tausonite (STO), (11-20)-oriented surface; band alignment in G0W0 (on r2SCAN's bands) (remark: about 0.3 eV more on a face of like energy); G₀W₀ ionisation potential (IP) 7.28 eV; G0W0 electron affinity of the most stable surface 3.61 eV [experimental value: SrTiO3 (Pm-3m): electron affinity 3.9 eV; SrTiO3 (cubic perovskite, Pm-3m): ionisation energy 7.5 eV ((001) face, photoelectron spectroscopy)]
CdSiN2 in Pna21, (100) surface; band alignment in G0W0 (on r2SCAN's bands); G₀W₀ ionisation potential (IP) 6.56 eV; G0W0 electron affinity of the most stable surface 3.47 eV
ordered Mg0.75Zn0.25Te in P-43m, cubic, (110)-oriented surface, atoms: as cut; band alignment in G0W0 (on r2SCAN's bands) (remark: from the mean of two faces 0.4 eV apart); G₀W₀ ionisation potential (IP) 6.26 eV; EA (G0W0) 2.77 eV
Cs2Zr(BO3)2 in R-3m, rhombohedral, (11-20)-oriented surface; band alignment in G0W0 (on r2SCAN's bands); G₀W₀ ionisation potential (IP) 6.97 eV; EA (G0W0) 0.74 eV
GeSe3 in P2_1/m, monoclinic, (100)-oriented surface; band alignment in G0W0 (on r2SCAN's bands) (remark: about 0.5 eV more on a face of like energy; the crystal distorts in a learned potential); G₀W₀ ionisation potential (IP) 4.89 eV; EA (G0W0) 4.39 eV; O₂/H₂O redox energy at pH 7 relative to the G0W0 quasiparticle VBM -0.36 eV
Ba2LaNbO6 in C2/m, monoclinic, (111)-oriented surface; band alignment in G0W0 (on r2SCAN's bands); G₀W₀ ionisation potential (IP) 6.61 eV; G0W0 electron affinity of the most stable surface 1.66 eV
Ca(AsF6)2 in P-4m2, (001) surface; band alignment in G0W0 (on r2SCAN's bands); G₀W₀ ionisation potential (IP) 13.94 eV; EA (G0W0) 2.77 eV
BiInTe in Pnma, (001) surface; band alignment in G0W0 (on r2SCAN's bands); G₀W₀ ionisation potential (IP) 5.46 eV; EA (G0W0) 4.89 eV; G0W0 valence band offset (hole barrier) from CdTe at the most stable surface -0.83 eV; G0W0 barrier min(Φe, Φh) for injection from CdTe -0.83 eV; ΔEc relative to CdTe (G0W0, most stable surface) -0.40 eV
ordered SnTe0.25Se0.75 in Pmn2_1, orthorhombic, (010)-oriented surface; band alignment in G0W0 (on r2SCAN's bands); G₀W₀ ionisation potential (IP) 4.60 eV; G0W0 electron affinity of the most stable surface 4.20 eV
Ga4GeSb2Te in I-42m, tetragonal, (102)-oriented surface; band alignment in G0W0 (on r2SCAN's bands); G₀W₀ ionisation potential (IP) 5.26 eV; EA (G0W0) 4.34 eV; E_CBM − E(H⁺/H₂) at pH 7 (G0W0, vacuum energy scale) -0.32 eV; O₂/H₂O redox energy at pH 7 relative to the G0W0 quasiparticle VBM 0.00 eV; limiting overpotential available for splitting neutral water at the most stable facet from one-shot GW -0.32 eV
CdAsO2Cl in P2_1/m, monoclinic, (10-1)-oriented surface; band alignment in G0W0 (on r2SCAN's bands) (remark: about 1.4 eV more on a face of like energy; the crystal distorts in a learned potential); G₀W₀ ionisation potential (IP) 6.85 eV; G0W0 electron affinity of the most stable surface 2.31 eV
Rb3PSe4 in I-43m, cubic, (110)-oriented surface; band alignment in G0W0 (on r2SCAN's bands); G₀W₀ ionisation potential (IP) 4.70 eV; G0W0 electron affinity of the most stable surface 0.94 eV